InBr (Fm-3m)
functional: AFQMC
atomisation energy per atom: 2.751 eV atom⁻¹

HfPdRuCu (P4/mmm), 1 + 1 superlattice
functional: GGA-PBEsol
density of states N(E) averaged over approximately EF ± 0.4 eV: 0.582 states/eV per atom

Ti2Pd3Pt3 (R-3m), 2 + 2 superlattice
functional: MS-B86bl
remark: doubtful: the average over energy may be far from the value at the Fermi level itself, and can even change the other way
density of states N(E) averaged over approximately EF ± 0.4 eV: 0.575 states/eV per atom

Te2As2S, two-dimensional structure, two layers, parallel, Te over As
functional: LDA
calculated direct band gap: 0.892 eV

ZrTiSi (P4/nmm), 1 + 1 superlattice
functional: LDA
calculated energy band gap: 0.00 eV

L12 ZrIr3
functional: GGA-PBEsol
V/N: 15.2 A^3/atom
measured: volume = 15.33 Å³/atom (diffraction)

Yb2PdPtSb2 (Pmn21), 2 + 2 superlattice
functional: r²SCAN
V/N: 23.7 A^3/atom

Mg4ZnSiAl4 (Pmma), 2 + 2 superlattice
functional: WC
density of states N(E) averaged over approximately EF ± 0.4 eV: 0.382 states/eV per atom

AlSb (P63/mmc)
functional: OFR2
formation energy: 0.00 eV atom⁻¹
measured: AlSb (sphalerite, F-43m): formation enthalpy = -12.44 kcal/mol, or -0.2697 eV/atom (298 K, extrapolated from 800 K with constant ΔCp, solid-electrolyte emf)

SrAsH (R3m)
functional: HSE
calculated energy band gap: 1.34 eV

Cs3Ag2I (P4/mmm)
functional: MS0
calculated energy band gap: 0.59 eV

LaAu2Sn2 (P4/nmm)
functional: OFR2
remark: doubtful
density of states N(E) averaged over approximately EF ± 0.4 eV: 0.382 states/eV per atom

Lu2TaNbO8 (P-1), 2 + 2 superlattice
functional: HSE
calculated energy band gap: 5.36 eV

rock-salt MgSe
functional: EV93
calculated energy band gap: 2.13 eV
measured: MgSe (zincblende, F-43m): band gap = 4.0 eV

Cd4MgHgSe4Te2 (Pmn21), 2 + 2 superlattice
functional: r²SCAN
electron effective mass m*: 0.09 m₀

Ta2Mo3W3 (Pmmm), 1 + 1 superlattice
functional: GGA-PBEsol
formation energy: -0.11 eV atom⁻¹